Q: What does GGA-PBEsol give for a neutral Ti-on-Ge antisite in TiGeO4 [I41/a] (24-atom cell)?
A: The computed widest gap near the Fermi level is 2.632 eV and the computed gap between filled and empty levels is 2.632 eV.

Q: What does GGA-PBEsol give for rosiaite-type PbSb2O6?
A: The computed widest gap near the Fermi level is 1.960 eV and the computed gap between filled and empty levels is 1.960 eV.
Measurements on it find a band gap of 3.54 eV (powder, UV-vis diffuse reflectance).

Task: estimate the HSE result for Si-site In (site 1 of 2) in SnHfSi2O8 [I-4m2] (25% In).
Answer: computed widest gap near the Fermi level 3.679 eV, computed gap between filled and empty levels 0.000 eV, net spin moment of the cell 1 μB and largest spin moment on one atom 0.119 μB

Task: estimate the DFT-LDA result for SnGe4Te5 [R3m].
Answer: computed widest gap near the Fermi level 0.399 eV and computed gap between filled and empty levels 0.399 eV